Calculated properties

LDA predicts that Cu2GeSe2Te (#44) has a volume per atom of 22 A^3/atom.
PBEsol predicts that GaAlN2 (P4/mmm) (at 12 GPa) has a volume per atom of 9 A^3/atom.
optB88-vdW predicts that MgCd2InPd6Si2 (#160) has a volume per atom of 17 A^3/atom.
rMS-RPBEl gives W6AlSi (#200) a volume per atom of 15 A^3/atom.
PET-OMat-S (machine-learned potential) gives In3PO7 (#160) a volume per atom of 14 A^3/atom.
PET-OMAD-S (machine-learned potential) gives Sc3HfNb2P6 (#12) a volume per atom of 17 A^3/atom.
optB88-vdW gives CsNaH2 (#160) a volume per atom of 22 A^3/atom.
PBEsol gives Ga3C (#166) a volume per atom of 14 A^3/atom.
MEAM (force field) gives MoPt2-type VPt2 (ε_biax = -0.75% in the (010) plane) a volume per atom of 14 A^3/atom. In the lab, unstrained VPt2 (Immm) shows a volume of 14.39 Å³/atom (diffraction).
PBEsol gives K2CdSnO4 (I-4) a volume per atom of 18 A^3/atom.
TPSS predicts that PtLi3 (Pmmm) has a volume per atom of 15 A^3/atom.
MACE-MPA-0 (machine-learned potential) gives InGa2N2As (#44) (remark: doubtful: it relaxed to a cell whose proportions differ from the given one's by over 8%) a volume per atom of 16 A^3/atom.
HSE06 gives MgCdPd3Si (#160) (under uniaxial strain of -0.8% in the [1-100] direction) a volume per atom of 16 A^3/atom.
PET-MAD-S 1.6 (machine-learned potential) predicts that Ga5N2PSbAs (#8) has a volume per atom of 18 A^3/atom.
optB88-vdW predicts that MgCu2SiS2Se2 (#5) has a volume per atom of 21 A^3/atom.
r2SCAN predicts that SrCa2P2 (#164) has a volume per atom of 29 A^3/atom.
LDA gives RbSnAs (R3m) a volume per atom of 32 A^3/atom.
BLYP predicts that TlGaCl5F (P1) has a volume per atom of 25 A^3/atom.
HSE06 predicts that IrAsTe (#31) has a volume per atom of 20 A^3/atom.
PBEsol gives Cs2KTl3I6 (Cm) a volume per atom of 46 A^3/atom.
PBEsol gives Zr2PdCu3Al2 (P3m1) a volume per atom of 16 A^3/atom.
vdW-DF-C09 gives K2YBiTe4 (#10) a volume per atom of 35 A^3/atom.
HSE06 gives In3GaSbAs3 (#38) (ε_biax = +3.6% in the (100) plane) a volume per atom of 30 A^3/atom.
r2SCAN gives Ba2PdSe (#166) a volume per atom of 36 A^3/atom.
HSE06+D3(BJ) predicts that BiScO3 (#148) has a volume per atom of 13 A^3/atom. In the lab, BiScO3 (C2) shows a volume of 13.73 Å³/atom (diffraction).
r2SCAN predicts that orthorhombic OsB2 (#59) (at 6 gigapascals) has a volume per atom of 9 A^3/atom. Measurements on OsB2 (Pmmn) at ambient pressure find a volume of 9.18 Å³/atom (diffraction).
r2SCAN predicts that CsAg2I3 (#71) has a volume per atom of 39 A^3/atom. Experiment gives CsAg2I3 (Pnma) a volume of 39.52 Å³/atom (diffraction).
CHGNet 0.3.0 (machine-learned potential) predicts that Sc2GaN3 (#71) has a volume per atom of 11 A^3/atom.
r2SCAN gives ScRhZnCd3 (#160) a volume per atom of 18 A^3/atom.
r2SCAN predicts that Ge3N4 (#220) has a volume per atom of 11 A^3/atom.
HSE06 predicts that BeCdGe2P4 (I-4) has a volume per atom of 20 A^3/atom.
Tersoff (force field) predicts that GaAs (under uniaxial strain of +4.5% in the [001] direction) has a volume per atom of 23 A^3/atom. As measured, unstrained GaAs (F-43m) has a volume of 22.59 Å³/atom (diffraction).